First-principles data

Rb3KN4F2 (Cm) by DFT-PBEsol -> mean density of states in a window of roughly ±0.4 eV centred on E$_F$ 0.398 states/eV per atom, Voigt–Reuss–Hill shear modulus 12.05 GPa, Young's modulus (Voigt–Reuss–Hill average) 30.92 GPa, highest Γ-point phonon frequency of the simulation cell 1904 cm-1, mixing enthalpy with respect to C2/m K$_2$N$_2$F and C2/m Rb$_2$N$_2$F 2.835 meV/atom, Poisson's ratio ν$_H$ in the Hill approximation 0.283
wurtzite-kesterite Cu$_2$ZnSiS$_4$, -1.5% biaxial strain in the (001) plane by DFT-r2SCAN -> a-axis length 6.020 angstrom, length of lattice vector b 6.273 angstrom, cell parameter along the c axis 9.591 angstrom, ρ$_{calc}$ 4.106 g/cm3, average nearest-neighbor distance 2.190 angstrom, minimum distance from Si to its nearest neighbors 2.134 angstrom [lab value: Cu2ZnSiS4 (Pc): a = 6.134 Å (synchrotron powder X-ray diffraction, on the paper's own axes); unstrained Cu2ZnSiS4 (α, orthorhombic): density 3.964 g/cm³ (X-ray density)]
tetragonal ScAl$_4$Sb$_5$ (I$\bar{4}$) by DFT (LDA) -> hole conductivity effective mass (directional harmonic mean) 0.458 m_0
tetragonal CoNi$_5$ (P4/mmm), +1.6% uniaxial strain along [110] by HSE03 (remark: doubtful: the cell isn't fully relaxed) -> net magnetic moment μ 1.03 μ_B/atom